BaMn2PSb in I4mm, No. 107, ferromagnetic (110) planes stacked antiferromagnetically
functional: PBEsol+SOC
largest spin moment on one atom: 2.667 μB
largest orbital moment on one atom, in size: 0.035 μB
energy relative to the ferromagnetic start: 66.72 meV per Mn atom

Ti2Co3Ni2Al3 in P4mm, No. 99, under 4 GPa
functional: PBEsol
remark: doubtful: the run may have ended in a false, metastable or unconverged electronic or spin state
largest spin moment on one atom: 0.000 μB

RbCrSe2O8 in P-3, No. 147, up-up-down spin configuration
functional: PBE0-1/3
largest spin moment on one atom: 2.855 μB
energy relative to the parallel start: -0.855 meV per Cr atom

Ni2ZrSnO6 in R3, No. 146, FM
functional: PBEsol
largest spin moment on one atom: 1.572 μB

BaNd2O4 in Cmcm, No. 63
functional: PBEsol
largest spin moment on one atom: 2.835 μB

Li3UO4 in Pmmm, No. 47
functional: PBEsol
largest spin moment on one atom: 0.803 μB
energy relative to the I4/mmm order: 178.4 meV/atom

TiNi7 in P-6m2, No. 187
functional: PBEsol+SOC
largest spin moment on one atom: 0.280 μB
largest orbital moment on one atom, in size: 0.028 μB

InSnCrCl6 in P3, No. 143, applied [1-100]–[11-20] shear of +4.5%
functional: rVV10
largest spin moment on one atom: 2.702 μB
energy relative to the unstrained cell: 1.992 meV/atom
shear stress: 0.566 GPa

LiFeI4 in P2/m, spins alternating (010) planes
functional: HSE03
largest spin moment on one atom: 3.881 μB

cubic perovskite BaVO3, -3% axial strain in the [111] direction
functional: PBEsol
remark: doubtful
largest spin moment on one atom: 0.246 μB

PbMoF6 in P312, No. 149, -3% axial strain in the [0001] direction
functional: HSE06
largest spin moment on one atom: 1.727 μB
energy relative to the unstrained cell: 1.436 meV/atom
uniaxial stress, positive in tension: -0.922 GPa

Zr2FeIn3 in P63/mmc, No. 194
functional: PBEsol
remark: not the ground state; doubtful
largest spin moment on one atom: 2.210 μB

Mn3WO6 in R-3, -1.5% uniaxial strain along [11-20]
functional: PBEsol
remark: not the ground state
largest spin moment on one atom: 4.365 μB
energy relative to the unstrained cell: 1.088 meV/atom
uniaxial stress, positive in tension: -1.798 GPa
expt.: unstrained Mn3WO6 (Ni3TeO6-type, R3): ordered moment 4.2 μB (for Mn, 5 K, neutron powder diffraction)

K2MnBr4 in I4/mmm, No. 139, constrained to the Rb2MnBr4 lattice
functional: LDA
largest spin moment on one atom: 4.290 μB

CrSiO3 in Pmma, No. 51, ferromagnetic alignment
functional: rev-vdW-DF2
largest spin moment on one atom: 3.576 μB

CoTiCl6 in R-3, on the lattice of MnTiCl6
functional: TASK
largest spin moment on one atom: 2.665 μB

C4H12Br4FeAs in F-43m, No. 216, applied [001]–[110] shear of +3%
functional: revPBE0
largest spin moment on one atom: 3.959 μB

C16H28CuN2O2 in C2/c, No. 15
functional: PBEsol+SOC
largest spin moment on one atom: 0.519 μB
largest orbital moment on one atom, in size: 0.084 μB

Cd2Mn2SSe3 in P1, +2.4% uniaxial strain along [001], other dimensions held
functional: CAM-B3LYP
largest spin moment on one atom: 4.494 μB

LuVBiO in Pmma
functional: r2SCAN
largest spin moment on one atom: 2.177 μB

C26H12Br4FeO2S12 in C2/c, No. 15, -1% (001) biaxial strain
functional: HSE06+D3(BJ)
largest spin moment on one atom: 3.987 μB

FeBr3 (iron(III) bromide) in R-3, No. 148
functional: LDA
remark: not the ground state; doubtful: the smearing may have much effect on the result
largest spin moment on one atom: 3.595 μB
expt.: ordered moment 4.9 μB (single crystal, for Fe, 4.8 K, single-crystal neutron diffraction)

Cu2MoCl6 in R-3, No. 148, +1.5% (0001) biaxial strain, out-of-plane dimension fixed
functional: HSE06+D3(BJ)
largest spin moment on one atom: 1.786 μB

Cs2KTbCl6 in Fm-3m
functional: HSE06
largest spin moment on one atom: 5.886 μB